Simulation summary

PBEsol predicts that a neutral vacancy in palladium [Fm-3m] (27-atom cell, chemical potentials of the pure elements) has an E_f of 1.51 eV. Experiment gives Pd (Fm-3m) a vacancy formation energy of 1.85 eV (by positron annihilation).
MACE-MPA-0 (machine-learned potential) gives a neutral vacancy on the Ge sublattice (site 1 of 2) in SnHfGe2Si2N8 [P1] (28-atom cell, chemical potentials of the pure elements) an E_f of 4.77 eV.
SevenNet-l3i5 (machine-learned potential) gives a neutral Ge-on-Si antisite defect (next to 1 Ge, 3 Mo, 4 Si and 2 W) in MoW2Ge2Si4 [Fmm2] (27-atom cell, chemical potentials of the pure elements) an E_f of 0.61 eV.
r2SCAN gives a neutral vacancy on the Nb sublattice (site 2 of 2) in Ta2Nb4C3 (tantalum niobium carbide) [C2/m] (27-atom cell, chemical potentials of the pure elements) (remark: doubtful: it includes the strain energy of another functional's geometry) an E_f of 5.05 eV.
LAK gives a neutral vacancy on the Ta sublattice (site 1 of 2) in TaNbN2 (tantalum niobium nitride) [Cm] (24-atom cell, chemical potentials of the pure elements) (remark: doubtful: it includes the strain energy of another functional's geometry) an E_f of 2.90 eV.
PBE predicts that a neutral K interstitial in K2PdC2 [P-3m1] (30-atom cell, from the pure elements) has an E_f of 0.92 eV.
revPBE gives neutral interstitial O in strontium dialuminate [C2/c] (24-atom cell, chemical potentials of the pure elements) (remark: doubtful: it includes the strain energy of another functional's geometry) an E_f of 1.24 eV.
LDA gives a neutral vacancy on the Sc sublattice in Sc2InN3 (scandium indium nitride) [P-3m1] (in-plane biaxial strain of +3%, (0001) orientation (pseudocubic {111}), 24-atom simulation cell, elemental phases as reference) an E_f of 9.65 eV.
PBE predicts that a neutral Rh-on-Co antisite defect in Rh-Co-Al compound RhCoAl2 [P4/mmm] (32-atom cell, chemical potentials of the pure elements) has an E_f of -0.86 eV.
PBE predicts that a neutral vacancy on the Cd sublattice in Ni3Sn-type CdMg3 (in the cadmium-rich limit, using a cell of 24 atoms) (remark: doubtful) has an E_f of 1.24 eV.
r2SCAN predicts that a neutral vacancy on the O sublattice (site 1 of 5) in TaNbO5 (tantalum niobium oxide) [Immm] (42-atom cell, chemical potentials of the pure elements) has an E_f of 5.50 eV.
SevenNet-0 (machine-learned potential) gives a neutral vacancy on the Cl sublattice (site 1 of 2) in mixed-valence perovskite AuCsCl3 (30-atom cell, chemical potentials of the pure elements) an E_f of 1.04 eV.
PET-OMat-S (machine-learned potential) gives neutral interstitial Sb in gallium antimonide [P3m1] (in the gallium-rich limit, using a cell of 36 atoms) an E_f of 2.55 eV.
LDA predicts that a neutral vacancy on the Zr sublattice (site 2 of 2) in HfZr2TiO8 (hafnium zirconium titanium oxide) [Pm] (24-atom cell, chemical potentials of the pure elements) (remark: doubtful: it includes the strain energy of another functional's geometry) has an E_f of 17.41 eV.
vdW-DF2 gives a neutral vacancy on the Mg sublattice (site 2 of 2) in Mg2GeSiO6 [R3] (40-atom cell, chemical potentials of the pure elements) (remark: doubtful: it includes the strain energy of another functional's geometry) an E_f of 8.62 eV.
PW91 predicts that a neutral Ca vacancy in rock-salt CaTe [Fm-3m] (32-atom cell, Te-rich) has an E_f of 1.96 eV.
PBEsol gives neutral interstitial H in rhombohedral antimony (32-atom cell, chemical potentials of the pure elements) an E_f of 1.02 eV.
PBE predicts that a neutral Si-on-Ge antisite in Ge3Si3N8 [P-6] (28-atom cell, from the pure elements) has an E_f of -2.34 eV.
SevenNet-0 (machine-learned potential) gives neutral interstitial O in Hf2CSn MAX phase (32-atom cell, chemical potentials of the pure elements) an E_f of -3.01 eV.
PBEsol predicts that a neutral C vacancy (site 1 of 5) in TaSi4C5 [P3m1] (40-atom cell, from the pure elements) (remark: doubtful: it includes the strain energy of another functional's geometry) has an E_f of 0.75 eV.
LAK gives a neutral vacancy on the P sublattice in In3P2As [P-3m1] (24-atom cell, chemical potentials of the pure elements) (remark: doubtful: it includes the strain energy of another functional's geometry) an E_f of -0.05 eV.
r²SCAN+D3(BJ) predicts that a neutral In-on-Ga antisite (site 2 of 2) in InGa5As6 [P31m] (36-atom cell, from the pure elements) (remark: doubtful: it includes the strain energy of another functional's geometry) has an E_f of 0.34 eV.
MACE-MPA-0+D3(BJ) (machine-learned potential) predicts that a neutral vacancy on the Al sublattice (site 1 of 4) in Al6ZnSiN8 [Pm] (32-atom cell, chemical potentials of the pure elements) has an E_f of 8.60 eV.
PET-OMat-S (machine-learned potential) predicts that a neutral vacancy on the Sc sublattice in Li-Sc-Ag compound Li2ScAg2 [C2/m] (30-atom cell, chemical potentials of the pure elements) has an E_f of 0.63 eV.
LDA gives a neutral Te-on-Se antisite defect (site 1 of 6) in Sb4Se3Te3 [Pm] (40-atom cell, chemical potentials of the pure elements) (remark: doubtful: it includes the strain energy of another functional's geometry) an E_f of 0.21 eV.
PBEsol gives a neutral Al vacancy (site 1 of 8) in Ti3MoAl8 [Imm2] (24-atom cell, from the pure elements) an E_f of 1.97 eV.
r²SCAN+D3(BJ) predicts that a neutral S-on-Sn antisite defect in SnZrS3Se [P3m1] (24-atom cell, chemical potentials of the pure elements) has an E_f of 3.20 eV.
BLYP gives a neutral S vacancy (next to 3 Cd and 3 Sn) in Cd2SnS3 [P-3m1] (24-atom cell, from the pure elements) (remark: doubtful: it includes the strain energy of another functional's geometry) an E_f of 1.77 eV.
PBEsol predicts that a neutral vacancy on the B sublattice in LaRu2Al2B (lanthanum ruthenium aluminum boride) [P4/mmm] (24-atom cell, chemical potentials of the pure elements) (remark: doubtful: it includes the strain energy of another functional's geometry) has an E_f of 2.07 eV.
PBEsol gives a neutral Al-on-Sb antisite defect in Al2PSb [P-4m2] (32-atom cell, chemical potentials of the pure elements) an E_f of 2.44 eV.
PBE+D3(BJ) predicts that a neutral Se vacancy (site 5 of 9) in Hf4ZrSe9Te [P3m1] (45-atom cell, from the pure elements) has an E_f of 3.21 eV.
r²SCAN+rVV10 predicts that a neutral Mg-on-Cd antisite defect in CdMgSSe [P3m1] (36-atom cell, chemical potentials of the pure elements) (remark: doubtful: it includes the strain energy of another functional's geometry) has an E_f of -1.56 eV.